{"formula": "CoCuRu", "sg": "P-3m1", "xc": "HSE06 hybrid DFT", "remark": "doubtful: it includes the strain energy of another functional's geometry", "formation energy from the elements [eV atom⁻¹]": 0.12}
{"formula": "AgF5Mg2", "sg": "Cmcm", "xc": "HSE06 hybrid DFT", "formation energy from the elements [eV atom⁻¹]": -3.01}
{"formula": "La2Ru3Ni", "sg": "R-3m", "xc": "r2SCAN meta-GGA", "formation energy from the elements [eV atom⁻¹]": -0.22}
{"formula": "CuIn2Pd3", "sg": "P4/mmm", "xc": "r2SCAN+SOC", "remark": "doubtful: it includes the strain energy of another functional's geometry", "formation energy from the elements [eV atom⁻¹]": -0.44}
{"formula": "CoNi3B4", "sg": "Cm", "xc": "RPA@r2SCAN", "formation energy from the elements [eV atom⁻¹]": -0.18}
{"formula": "AsCaCu", "sg": "P-6m2", "xc": "SevenNet-0 (machine-learned potential)", "formation energy from the elements [eV atom⁻¹]": -0.80}
{"formula": "Cr2Ir3Rh9Pd2", "sg": "Fmm2", "xc": "r2SCAN meta-GGA", "formation energy from the elements [eV atom⁻¹]": -0.05}
{"formula": "Ag3AsS3", "sg": "R3c", "xc": "rSCAN", "remark": "doubtful: it includes the strain energy of another functional's geometry", "formation energy from the elements [eV atom⁻¹]": -0.17, "observed": "formation enthalpy = -111.3 kJ/mol (powder, 298 K, high-temperature reaction calorimetry)"}
{"formula": "Ga2IrRuSr", "sg": "I-4m2", "xc": "MS1", "remark": "doubtful: it includes the strain energy of another functional's geometry", "formation energy from the elements [eV atom⁻¹]": -0.36}
{"formula": "CsTe2Ti", "sg": "C2/c", "xc": "DFT-LDA", "remark": "doubtful: it includes the strain energy of another functional's geometry", "formation energy from the elements [eV atom⁻¹]": -0.84}
{"formula": "Br2CaClK", "sg": "Cmcm", "xc": "HSE06 hybrid DFT", "formation energy from the elements [eV atom⁻¹]": -2.24}
{"formula": "AgP2S6V", "case": "two-dimensional (2D) nanosheet", "xc": "r2SCAN+D3(BJ)-ATM", "remark": "not the ground state", "formation energy from the elements [eV atom⁻¹]": -0.55}